Computed values

When the (11-20) surface of CsCrTe2 [R-3m] (8.3 Å film) is calculated with DFT (r2SCAN), the VBM depth below vacuum is 3.46 eV.

When VFeMo6B8 [Cm, #8] is calculated with HISS (remark: doubtful: it includes the strain energy of another functional's geometry), the mixing energy relative to VMo3B4 and FeMo3B4 in the Pm structure is -5.498 meV atom⁻¹.

When Se incorporated on the Te sublattice (next to 2 Cd and 2 Mg) in ordered Mg0.75Cd0.25Te [P-4m2, #115] (1 in 16) is calculated with B1WC, the computed largest Eg near the Fermi energy is 2.644 eV and the computed highest occupied to lowest unoccupied eigenvalue gap is 2.644 eV. In the lab, Mg0.75Cd0.25Te (alloy, F-43m) shows a band gap of 2.8 eV (film).

When NiCuAl2 [Fm-3m, #225] is calculated with DFT (r2SCAN), the unit-cell parameter a is 5.810 Å, the ρ is 5.969 g/cm^3, the mean nearest-neighbour distance is 2.516 Å and the smallest interatomic separation is 2.516 Å.

We ran DFT (r2SCAN) on Al substituting for Zn (12-fold site) in Sc2Cu2Zn3 [C2/m] (1 in 12) and found that its energy of substitution is -0.23 eV.

We ran DFT (PBEsol) on ordered BaAg2Ga1.5Al0.5 [C222, #21] and found that its unit-cell parameter a is 6.447 Å, its b is 6.457 Å and its c is 10.84 Å.

We ran r2SCAN+rVV10 on a nanosheet of PbAt2 [P63mc, #186] (1 layer) and found that its cleavage energy is 0.21 J/m².

We ran DFT (r2SCAN) on the (110) face of Ti4Mo [I4/m, #87] (10.1 Å film) and found that its WF is 3.47 eV.

When a neutral Zr-on-Sn antisite (site 1 of 4) in ZrMn6AlSn5 [P-6m2] (39-atom cell) is calculated with DFT (LDA) (remark: doubtful), the cell spin magnetic moment is 34.02 Bohr magnetons.

We ran PET-OMat-S (machine-learned potential) on Sb incorporated on the Se sublattice in Sn3SeTe2 [P-3m1, #164] (1 in 4) and found that its energy of substitution is 1.04 eV.

We ran DFT (r2SCAN) on Sb incorporated on the Ge sublattice (8-fold site) in Ca5Ge3 [I4/mcm, #140] (1 in 12) and found that its unit-cell parameter a is 7.715 Å, its c is 14.82 Å, its ⟨d⟩ from the doped site to its 8 NNs is 3.373 Å and its change in average atomic volume is 0.719 %.

When Ba10Sr5O14Br [C2, #5] is calculated with r2SCAN+SOC, the computed largest Eg near the Fermi energy is 2.624 eV and the computed highest occupied to lowest unoccupied eigenvalue gap is 0.000 eV.